tetragonal intermetallic CaPdAl6 [P4/mmm, No. 123], (001) in-plane biaxial strain of -0.8% / LAK / volume 19.3 Å³/atom
orthorhombic Pb3GeS3Se [Pmmm, No. 47] / HSEsol / volume 24.8 Å³/atom
rhombohedral Ba3SeO6 [R-3, No. 148] / DFT-LDA / volume 15.1 Å³/atom
Hf2TiO6 [C2/m] / r2SCAN meta-GGA / volume 13.5 Å³/atom
FrTl2Cl3 [I4/mmm] / r2SCAN+SOC / volume 37.6 Å³/atom
SrTiO3 [P21/m] / r2SCAN meta-GGA / volume 16.4 Å³/atom; vs expt.: SrTiO3 (Pm-3m): volume 11.85 Å³/atom (diffraction)
hexagonal strontium palladium antimonide SrPdSb [P6_3/mmc, No. 194] / HSE06 hybrid DFT / volume 27.4 Å³/atom
rhombohedral intermetallic BaAu2Sn [R-3m, No. 166] / rev-vdW-DF2 / volume 28.6 Å³/atom
rock-salt AgCl [Fm-3m] / PET-OMAD-S (machine-learned potential) / volume 20.2 Å³/atom; vs expt.: volume 21.33 Å³/atom (diffraction)
Sn2GeSi [P-4m2] / PET-OMAD-S (machine-learned potential) / volume 27.7 Å³/atom
tetragonal intermetallic ZrInAl2 [I-4m2, No. 119] / rev-vdW-DF2 / volume 19.2 Å³/atom
Heusler Co2FeSn [Fm-3m] / HSE12s / volume 14.3 Å³/atom
monoclinic AuAs3O8 [C2/m, No. 12] / vdW-DF3-opt1 / volume 14.3 Å³/atom
rhombohedral intermetallic Hf2GaAl3 [R-3m, No. 166] / PET-MAD-S 1.6 (machine-learned potential) / volume 16.8 Å³/atom
MnCoAl [P4/nmm] / rMS-RPBEl / volume 11.5 Å³/atom
antiperovskite La3InO [Pm-3m], +2.25% uniaxial strain along [110] / GGA-PBEsol / volume 25.4 Å³/atom